Calculated properties

Crystal, Space group, Case, Functional, Remark, Result, expt.
TaNbO5, I4mm, -, SevenNet-l3i5 (machine-learned potential), -, heat of formation -2.57 eV atom⁻¹, -
alpha-trimagnesium dibismuthide, P-3m1, -, DFT-PBE, -, calculated electronic band gap 0.00 eV, Mg3Bi2 (amorphous): band gap 0.15 eV (film)
TiNb2CN2, P3m1, -, SevenNet-l3i5 (machine-learned potential), -, cell volume per atom 10.7 Å³ per atom, -
InGa3N4, Cm, biaxially strained by -1.5% in the (100) plane, GFN1-xTB (tight binding), -, cell volume per atom 13.6 Å³ per atom, -
epsilon-iron monosilicide, P213, uniaxial strain ε = +0.8% along [111], DFT-r2SCAN, without LO-TO splitting, highest Γ-point phonon frequency 488 cm-1, "unstrained FeSi (cubic B20, P213): highest zone-centre phonon 454 cm⁻¹ (single crystal, 4 K, far-infrared reflectivity)"
Ni4GeSi3, R3, -1% biaxial strain in the (11-20) plane, DFT-r2SCAN, -, electronic DOS in a window of about ±0.2 eV centered on the Fermi energy 0.310 states/eV per atom; E(ε) − E(0) 1.936 meV atom⁻¹; mean biaxial stress (tension positive) -2.659 GPa, -
KMgP, P4/nmm, -, RPBE, -, calculated electronic band gap 1.64 eV, -
K2NaGaAs2, Ibam, biaxially strained by -3% in the (001) plane, DFT-PBEsol, without LO-TO splitting, highest Γ-point phonon frequency 232 cm-1, -